Benchmark for C6H8AgIN2 (P-1)

Volume. In the lab it is 12.27 Å³/atom (293 K, diffraction). Calculations give 11.47 Å³/atom with r²SCAN+rVV10.